Calculated properties

## cubic K2SiF6 (space group Fm-3m), -1.6% uniaxial strain along [001]
PBE results
electron band mass: 0.57 m₀

## Ag3AuI4 (silver gold iodide) (space group P3m1, trigonal)
PBE0@PBE results
calculated band gap: 2.59 eV

## MgHg2ZnTe4 (space group Pmm2)
SevenNet-0 (machine-learned potential) results
B0: 37 GPa

## Ti2Ta2NbVC6 (space group Amm2, orthorhombic), -4.5% axial strain in the [001] direction
revTPSS results
electronic DOS in a window of about ±0.4 eV centered on the Fermi energy: 0.381 states/eV per atom

## KF (space group Fm-3m), +1% uniaxial strain along [001]
revPBE+D3(BJ) results
electron band mass: 0.56 m₀

## LiMnRuO4 (lithium manganese ruthenium oxide) (space group Imma, orthorhombic)
PBE+U results
maximum local spin moment: 4.030 μB

## HfWCTi (space group R3m, rhombohedral)
PBEsol results
crystallographic density Dx: 11.84 g/cm^3
average nearest-neighbor distance: 2.346 Å
lattice parameter along the a axis: 3.044 Å
c lattice constant: 22.13 Å
average distance from the Ti site to its 6 nearest neighbors: 2.980 Å

## 3C-SiC, +1% biaxial strain parallel to (001), zero out-of-plane strain
PBE results
mean electronic dielectric constant ε∞: 7.063
static refractive index n(0) averaged over directions: 2.658
linear birefringence (e-ray index minus o-ray index): -0.009
experimental value: unstrained SiC (F-43m): electronic permittivity 6.52; unstrained SiC (cubic, F-43m): refractive index 2.65 (at 589 nm); unstrained SiC (phase not stated): size of the birefringence 0.043 (visible)

## BiI (bismuth iodide) (space group F-43m, cubic)
AM05 results
remark: doubtful: it includes the strain energy of another functional's geometry
E_form: 0.46 eV/atom
experimental value: BiI (C2/m): formation enthalpy -13.33 kcal/mol (298 K)

## Ga7P4As3 (space group R3, rhombohedral)
GFN1-xTB (tight binding) results
Hill shear modulus: 31.85 GPa
Young's modulus (Voigt–Reuss–Hill average): 81.89 GPa
elastic stiffness coefficient c11: 111.0 GPa
elastic stiffness coefficient c12: 43.27 GPa
elastic stiffness coefficient c13: 37.09 GPa
elastic stiffness coefficient c33: 116.0 GPa

## PbI2 (lead iodide), two-dimensional crystal
LDA (VWN) results
calculated band gap: 2.35 eV

## Cs2AgInCl6 double perovskite (space group Fm-3m), at 0.5 GPa
PBE results
remark: doubtful
mean electronic dielectric constant ε∞: 3.699
static refractive index n(0) averaged over directions: 1.923